Calculated properties

GW (G0W0@r²SCAN) gives Ga2Se3 (I41md) (+1.2% biaxial strain in the (001) plane) a theoretical bandgap energy of 3.2 eV. Experimentally, unstrained Ga2Se3 (β, Cc) has a band gap of 1.98 eV (300 K, electrical).
DFT (r2SCAN) predicts that CsRbAlGaS4 (C2, No. 5) has an electron band mass of 0.37 mₑ.
HISS predicts that Nb2MnVPt4 (Cmmm, No. 65) has a density of states within about 0.2 eV of the Fermi energy of 0.341 states/eV per atom, a spin polarisation in the vicinity of the Fermi level of -8.68 % and a largest single-site spin moment (m_max) of 4.294 μB.
DFT (r2SCAN) gives alpha-cristobalite SiO2 (P41212) (+2% biaxial strain in the (100) plane) (remark: without LO-TO splitting) a highest optical phonon frequency at Γ of 1220 cm^-1. When unstrained SiO2 (P41212) is measured, the highest zone-centre phonon is 1196 cm⁻¹ (powder, infrared spectroscopy).
DFT (PBEsol) gives SnCO2Cl (C2/m) a mh* (harmonic average over directions) of 1.085 mₑ, a shear modulus (VRH average) of 10.34 GPa, a Young's modulus (Voigt–Reuss–Hill average) of 24.76 GPa, a Poisson's ratio from the Hill-averaged bulk and shear moduli of 0.197 and a longitudinal sound velocity vl (polycrystalline) of 2.663 km s⁻¹.
r²SCAN0+SOC gives BaScTe2F (P4/mmm, No. 123) a theoretical direct band gap of 1.717 eV.
HSE06+D3(BJ) gives HfSnZrSe5Te (Cm) (remark: doubtful: it includes the strain energy of another functional's geometry) a formation energy referenced to the Cm phases of Hf2ZrSe5Te and Sn2ZrSe5Te of 21.67 meV atom⁻¹.
r²SCAN-L predicts that SnSiO4 (Cmmm, No. 65) (shear strain of +1.5% between the [001] and [010] directions) has an elastic strain energy of 0.562 meV atom⁻¹ and a τ of 1.199 GPa.
hybrid DFT (HSE06) predicts that K2MoO2S2 (potassium dioxodithiomolybdate) (C2/c, No. 15) has a theoretical bandgap energy of 3.1 eV.
PET-MAD-S 1.6 (machine-learned potential) gives LaZnGa (Imm2) an E_f of -0.6 eV/atom.
DFT (r2SCAN) gives Ga2Al2P3Sb (R3m, No. 160) (shear strain of +2.25% between the [0001] and [1-100] directions) an elastic strain energy of 1.446 meV atom⁻¹ and a τ of 0.924 GPa.
hybrid DFT (HSE06) predicts that SnGe (R-3m) has a theoretical bandgap energy of 0.0 eV.